First-principles data

SnGe$_3$ [#186], gallium dopant on a germanium site (next to 3 Ge and 1 Sn), dopant: Ga, 4.17% by DFT-r2SCAN → unit-cell edge length a 4.159 Å, lattice constant c 13.75 Å, mean distance between the dopant and its 4 nearest neighbours 2.521 Å, relative change in volume per atom -0.240 %
β-H$_2$NiO$_2$, with +0.75% equibiaxial strain applied parallel to (0001) by rev-vdW-DF2 → maximum local spin moment 1.588 μB; vs experimental value: unstrained H2NiO2 (beta, brucite type, P-3m1): ordered moment = 2 μB (powder, for Ni, neutron diffraction)
TlGaSeTe [P4/mbm], (100) surface, 8.5 Å film by HSE06@PBE → computed direct band gap 1.575 eV
orthorhombic NiSi [#62] by DFT-PBE → unit-cell edge length a 5.190 Å, b lattice parameter 3.351 Å, lattice constant c 5.623 Å, ρ$_{calc}$ 5.896 g/cm^3, mean nearest-neighbour (NN) spacing 2.288 Å, shortest interatomic distance 2.288 Å; vs experimental value: a = 5.18, b = 3.34, c = 5.62 Å (diffraction, on the paper's own axes), density = 5.92 g/cm³ (orthorhombic, theoretical density)